Calculated properties

orthorhombic Mg2HgS3 (Fdd2, no. 43) by PBEsol+D3 => calculated smallest direct gap 1.716 eV
In5Cl3I2 (C2/m), (100) surface, 19.0 Å film by HSE03 => calculated smallest direct gap 2.104 eV
hexagonal Ca2AgAuAs2(11-20) surface (P-6m2, no. 187), t_film = 6.6 Å by r²SCAN => calculated smallest direct gap 0.272 eV
trigonal Pb2CdSe3(10-10) surface (P-3m1, no. 164), t_film = 3.6 Å by HSE12 => calculated smallest direct gap 1.629 eV
Rb2PdF3Cl (Amm2), (110) surface, 8.9 Å film by PBEsol => calculated smallest direct gap 1.501 eV
h-boron nitride, nanosheet, N = 3 layers by HSEsol => calculated smallest direct gap 6.023 eV; vs observed: BN (hexagonal (h-BN), P63/mmc): smallest direct gap = 6.45 eV (film, doped, 300 K, photocurrent excitation spectroscopy)
rhombohedral MgCdHg2Te4(11-20) surface (R3m, no. 160), t_film = 6.9 Å by PBEsol => calculated smallest direct gap 1.232 eV
AgBS2, slab model of the (100) surface, ≈13-Å-thick layer with the outermost S substituted by Se, indices in the ordered crystal's lattice basis by SCAN+rVV10 => calculated smallest direct gap 1.658 eV
trigonal HgAlSCl(11-20) surface (P3m1, no. 156), t_film = 9.1 Å by HISS+SOC => calculated smallest direct gap 2.604 eV
orthorhombic Rb2MgHF3(100) surface (Immm, no. 71), t_film = 4.0 Å by HSE06 => calculated smallest direct gap 4.782 eV
rhombohedral YLuO3 (R-3, no. 148) by HISS => calculated smallest direct gap 6.892 eV
monoclinic CaBiS2Br(110) surface (C2/m, no. 12), t_film = 7.7 Å by rSCAN => calculated smallest direct gap 2.548 eV
rhombohedral AlBAs2 (R3m, no. 160) by HSE06 => calculated smallest direct gap 1.403 eV
monoclinic SnPtS2Se2 (Cm, no. 8), nanosheet, N = 2 layers by HSE06+D3 => calculated smallest direct gap 1.771 eV
monoclinic Cs2NH5(010) surface (Cm, no. 8), t_film = 4.4 Å by BLYP+D3(BJ) (remark: doubtful) => calculated smallest direct gap 3.582 eV
trigonal CsTiO6I (P312, no. 149) by PBEsol => calculated smallest direct gap 1.884 eV